Computed values

compound & symmetry & system & theory & computed energy gap [eV] & measured \\
\hline
orthorhombic CaYPd6Au4 & Immm, orthorhombic & - & HSE06 & 0.00 & - \\
Cs5AuBr4 & I4/mmm & - & HSE06 & 3.28 & - \\
tetragonal Hf2PtNiGe2 & P-4m2, tetragonal & - & N12-SX & 0.48 & - \\
tetragonal In3PAs2 & I4/mmm, tetragonal & - & HSE06 & 0.00 & In3PAs2 (alloy, F-43m): band gap = 0.7 eV (0 K, transmission edge and photoluminescence) \\
CoSnF6 & R-3 & - & LDA+U & 1.87 & - \\
tetragonal Ta5Rh & P4/mmm, tetragonal & - & HSE06 & 0.00 & - \\
moncheite (platinum ditelluride) & - & -0.5% axial strain in the [11-20] direction & PBEsol+SOC & 0.00 & PtTe2 (layered 1T, P-3m1): band gap = 0.5 eV (monolayer, scanning tunneling spectroscopy) \\
Au2BrI & P-421m & at 2 GPa & rVV10 & 1.17 & - \\
AlB2-type manganese diboride & P6/mmm, hexagonal & +0.75% axial strain in the [1-100] direction & HSE06 & 0.00 & unstrained MnB2 (P6/mmm): band gap = 0 eV (a metal, no gap) \\
monoclinic La4N2Te3 & C2/c, monoclinic & - & rev-vdW-DF2 & 1.15 & - \\
cubic SrPdTe & F-43m, cubic & fixed CaPdTe cell & GW (G0W0 from r2SCAN) & 1.16 & - \\
SrPd4O8 & R-3m & - & HSE06 & 0.00 & - \\
Hf2ZrTeS4Se & Cm & - & r2SCAN+D3(BJ) & 0.32 & - \\
AuGaSe2 & I-42d & on the lattice of AgGaSe2 & PBEsol & 0.00 & - \\
orthorhombic MgSnS3 & Pnma, orthorhombic & - & HISS & 1.72 & - \\
Ga4Al2N4SbP & Cm & - & LDA & 0.00 & - \\
Ba2BiTaO6 & C2/m & - & r2SCAN & 2.84 & Ba2BiTaO6 (R-3): band gap = 3.2 eV (film, 40 nm, optical absorption) \\
antifluorite disodium selenide & Fm-3m, cubic & - & LC-ωPBE & 7.64 & - \\
tetragonal BaLa2Zn3 & P4/mmm, tetragonal & - & HSE06 & 0.00 & - \\
Ta2Cu & I4/mcm & - & MS-PBEl & 0.00 & - \\
SrSnHgO2Br2 & Cm & on the lattice of SrSnHgO2Cl2 & r2SCAN & 2.46 & - \\
rhombohedral BaMgS2O8 & R-3, rhombohedral & +1.2% isotropic strain within the (10-10) plane & HSE12 & 8.60 & - \\
orthorhombic Al3AsSb2 & Imm2, orthorhombic & at 6 GPa & WC & 0.80 & - \\
cinnabar (HgS) & P3221 & +2.25% shear strain between [0001] and [1-100] & r2SCAN+D3(BJ) & 1.72 & unstrained HgS (P3121): band gap = 2.1 eV (red form) \\